1. monoclinic NbBiBa2O6 (C2/m): HSE06 calculated band-gap energy 3.1 eV [measured: NbBiBa2O6 (double perovskite, R-3): band gap 2.8 eV (film, 300 K, UV-vis-NIR absorption)]
2. orthorhombic SiF4 (Fdd2): r2SCAN+D3(BJ) atomic volume 15 Å³/atom [measured: SiF4 (I-43m): volume 15.83 Å³/atom (diffraction)]
3. orthorhombic PdBaP2 (Cmcm): HSE06 atomic volume 21 Å³/atom
4. TiGe (Cmmm), on the lattice of TiSi: r2SCAN (remark: doubtful) mean carrier speed at the Fermi energy 4.629 10⁵ m/s
5. CdHg3STe3 (Amm2): optPBE-vdW E_form -0.2 eV atom⁻¹
6. Pd2Al3 (P63/mmc): r2SCAN E_form -0.6 eV atom⁻¹
7. cubic HgPtVLi (F-43m): TM orientationally averaged effective hole mass (harmonic average) 0.318 m0
8. pyrite PtN2, ε_[001] = +1%, uniaxial: HSE06 density ρ 13.44 g cm⁻³, mean nearest-neighbor separation 1.632 Å, smallest first-neighbour distance of platinum 2.066 Å, d_max from Pt to its first coordination shell 2.083 Å, mean transverse strain ε_trans -0.103 %